DFT results

r2SCAN+D3 run on rock-salt SeSr finished: static ε_r = 10.2; vs experimental value: static permittivity = 8.5
HSE06 run on L12 Rh3Zr (Pm-3m) finished: elastic tensor component C33 = 374 GPa, elastic tensor component C44 = 162 GPa, elastic tensor component C66 = 162 GPa
B3LYP run on MoO7SeZn2 (P21) (remark: it relaxed far from the starting structure) finished: heat of formation = -1.64 eV atom⁻¹
PBE run on GaInO3 II finished: V/N = 12.0 Å³/atom; vs experimental value: volume = 11.42 Å³/atom (diffraction)
r2SCAN+D3 run on ε-FeSi (P213) finished: K_0 = 254 GPa; vs experimental value: bulk modulus = 160 GPa (B20, powder, neutron diffraction)
B3LYP run on BrCsI2Pb (Pnma), lattice parameters and atomic positions from r2SCAN+rVV10 finished: theoretical E_gap = 2.81 eV
rVV10 run on B2 HfRh finished: m_spin(Rh) = 0.00 μB
LAK run on Eu2O6S (C2/c) finished: m_spin(Eu) = 6.06 μB, m_spin(O) = 0.19 μB
AM05 run on Cs3Bi2Br9 (P-3m1) finished: a-axis length = 8.150 angstrom, lattice parameter c = 10.028 angstrom; vs experimental value: a = 7.967, c = 9.842 Å (layered vacancy-ordered perovskite, 300 K, powder XRD)
BLYP run on rhombohedral BiFeO3 finished: heat of formation = -1.26 eV atom⁻¹
HSEsol run on Ni2NbSn (Fm-3m) finished: heat of formation = -0.34 eV atom⁻¹
PBEsol, Reuss's bound at 300 K, on the crystal relaxed again in that run on hcp Re (P63/mmc) finished: K_0 = 383 GPa; vs experimental value: bulk modulus = 360 GPa (hcp)
BLYP run on AgCs2F4 (Cmce) finished: m_spin(Ag) = 0.51 μB
PBE+D3 run on wurtzite CdSe (P63mc) finished: elastic tensor component C33 = 78.9 GPa, elastic tensor component C44 = 11.4 GPa, elastic tensor component C66 = 12.6 GPa; vs experimental value: C33 = 83.6 GPa (single crystal, 298 K), C44 = 13.4 GPa (hexagonal, single crystal, 298 K), C66 = 14.3 GPa (hexagonal, 298 K, ultrasound)
r2SCAN+D4 run on monoclinic GaTe (C2/m) finished: longitudinal acoustic velocity (v_L) = 2.77 km/s, shear wave velocity = 1.63 km/s, θ_D = 160 K; vs experimental value: Debye temperature = 158 K (monoclinic)
revPBE+D3 run on 1T-Te2Ti finished: heat of formation = -0.70 eV atom⁻¹; vs experimental value: formation enthalpy = -50.9 kcal/mol
optB86b-vdW run on magnesite (CMgO3) finished: shear modulus of a randomly oriented polycrystal = 68.0 GPa, aggregate Young's modulus = 169 GPa, Poisson coefficient ν in the isotropic approximation = 0.246, elastic tensor component C11 = 255 GPa, elastic tensor component C12 = 72.5 GPa, elastic tensor component C13 = 57.4 GPa; vs experimental value: shear modulus = 68 GPa (Voigt-Reuss-Hill average of ultrasonic constants), Young's modulus = 169.7 GPa (magnesite), Poisson's ratio = 0.247 (magnesite), C11 = 262 GPa (Brillouin scattering), C12 = 75.6 GPa (ultrasonic), C13 = 61 GPa (Brillouin scattering)
vdW-DF2 run on CsTmZnTe3 (Cmcm) finished: a-axis length = 4.546 angstrom, cell length b = 17.238 angstrom, lattice parameter c = 11.978 angstrom; vs experimental value: a = 4.347, b = 16.712, c = 11.516 Å (153 K, diffraction, on the paper's own axes)
B3LYP run on OS6Sn2Sr2Zn (P-421m) finished: a-axis length = 9.852 angstrom, lattice parameter c = 6.489 angstrom; vs experimental value: a = 9.664, c = 6.33 Å (tetragonal)
RPBE run on h-MnO3Y (P63cm) finished: heat of formation = -2.54 eV atom⁻¹
r2SCAN0 run on MoO5V (P4/n) (remark: in its own antiferromagnetic order) finished: total magnetic moment per atom = 0.00 μB/atom
r2SCAN+D4 run on In2O16Rb2Te6 (P-1) finished: V/N = 17.4 Å³/atom; vs experimental value: volume = 17.27 Å³/atom (298 K, diffraction)
r2SCAN run on BrIn (Cmcm) finished: heat of formation = -0.77 eV atom⁻¹; vs experimental value: formation enthalpy = -175.3 kJ/mol (298 K)
rev-vdW-DF2 run on TbVO4 (I41/amd) finished: K_0 = 136 GPa; vs experimental value: bulk modulus = 122 GPa (zircon, powder, 300 K, high-pressure synchrotron XRD)
r2SCAN+D4 run on Ag2MoO4 (Fd-3m) finished: static ε_r = 9.6; vs experimental value: static permittivity = 8.1 (polycrystal, microwave permittivity)
r2SCAN run on O4VY (I41/amd), lattice parameters and atomic positions from r2SCAN+rVV10 finished: high-frequency dielectric constant = 3.98
LDA run on Mg2Si (Fm-3m) (remark: without LO-TO splitting) finished: top zone-centre optical mode = 287 1/cm; vs experimental value: highest zone-centre phonon = 266.9 cm⁻¹ (300 K, infrared-active TO mode)
PBE0 run on B33 HfPt finished: V/N = 18.6 Å³/atom; vs experimental value: HfPt (Pm-3m): volume = 16.85 Å³/atom (diffraction)
optB88-vdW run on TmNi2B2C (I4/mmm) finished: a-axis length = 3.495 angstrom, lattice parameter c = 10.496 angstrom; vs experimental value: a = 3.494, c = 10.613 Å (diffraction)
BLYP run on PdSn2 (I41/acd) finished: V/N = 24.3 Å³/atom; vs experimental value: volume = 21.37 Å³/atom (diffraction)
RPBE run on alpha′-Ga2S3 (Cc) (remark: the highest polar mode's) finished: TO phonon wavenumber at the Brillouin zone centre = 377 1/cm; vs experimental value: Ga2S3 (γ, F-43m): zone-centre TO phonon = 9.45 THz (298 K, infrared reflectivity)
r2SCAN+D3 run on B6P (R-3m) finished: theoretical E_gap = 2.69 eV; vs experimental value: band gap = 3.35 eV